With EAM (force field), we obtain for Fe5Pt4Ni [Pmmm, orthorhombic] a volume per atom of 12.5 Å^3/atom. With rVV10, we obtain for Mo2Se3Te [P-1, triclinic] (P-1-type order, 41% pairs of dissimilar atoms) a DOS near EF (about ±0.4 eV) of 0.350 states/eV per atom and an energy relative to the Pm ordering of 5.589 meV atom⁻¹. When C12H10Cl2HgN2O4 (P-1) is measured, the volume is 11.63 Å³/atom (298 K, diffraction). Calculations on C12H10Cl2HgN2O4 [P-1, triclinic] with PET-MAD-S 1.6+D3(BJ) (machine-learned potential) yield a volume per atom of 11.1 Å^3/atom. Calculations on Cu3ZnAl2 [Imma, orthorhombic] (-3.6% biaxial (001) strain at constant perpendicular cell length) with PBEsol yield a DOS near EF (about ±0.4 eV) of 0.179 states/eV per atom, an E(ε) − E(0) of 37.82 meV atom⁻¹ and a direction-averaged in-plane stress σip (positive for tension) of -14.38 GPa. With PBEsol, we obtain for Ba2Zn7Sn [P-4m2] a DOS near EF (about ±0.2 eV) of 0.633 states/eV per atom. With r2SCAN, we obtain for TiTa2SnC4 [R3m, rhombohedral] a volume per atom of 11.5 Å^3/atom. With LDA, we obtain for TiNb2AlC2 [P63/mmc, hexagonal] (+3.38% shear, axes [1-100] and [0001]) a computed band gap of 0.00 eV. With PBEsol+DMFT, we obtain for MnNi2 [P21/m, monoclinic] (ε_[100] = -1.5%, uniaxial) a maximum PM-phase persistent d-shell moment of 2.941 Bohr magnetons and a max. d-shell μ_inst of 3.263 Bohr magnetons.